Computed values

GGA-PBEsol run on SiO2 (I41/amd) (remark: without LO-TO splitting) finished: top optical phonon = 922 cm⁻¹ [observed: SiO2 (rutile (stishovite), P42/mnm): highest zone-centre phonon 967 cm⁻¹ (Raman scattering)]
r²SCAN run on Cd3In (Pm-3m) (remark: without LO-TO splitting) finished: top optical phonon = 117 cm⁻¹
MACE-MPA-0 (machine-learned potential) run on cubic CrSi2 (Fm-3m, No. 225) (remark: without LO-TO splitting) finished: top optical phonon = 323 cm⁻¹ [observed: CrSi2 (P6422): highest zone-centre phonon 456 cm⁻¹ (single crystal, 295 K, circularly polarised Raman)]
PET-OMAD-S (machine-learned potential) run on B2 YIr (Pm-3m, No. 221) (remark: without LO-TO splitting) finished: top optical phonon = 152 cm⁻¹
SevenNet-l3i5 (machine-learned potential) run on rhombohedral ScYAg6 (R-3m, No. 166) (remark: without LO-TO splitting) finished: top optical phonon = 183 cm⁻¹
MACE-MPA-0 (machine-learned potential) run on MgSiO3 (R3c), -2.4% uniaxial strain along [1-100], other dimensions held (remark: without LO-TO splitting) finished: top optical phonon = 849 cm⁻¹ [observed: unstrained MgSiO3 (R-3): highest zone-centre phonon 802 cm⁻¹ (powder, 293 K, Raman spectroscopy)]
PET-OMAD-S (machine-learned potential) run on KAg4In6 (P-6m2) (remark: without LO-TO splitting) finished: top optical phonon = 150 cm⁻¹
GGA-PBEsol run on tetragonal ScInAl2N4 (I-4, No. 82), -2.4% uniaxial strain along [001] (remark: without LO-TO splitting) finished: top optical phonon = 672 cm⁻¹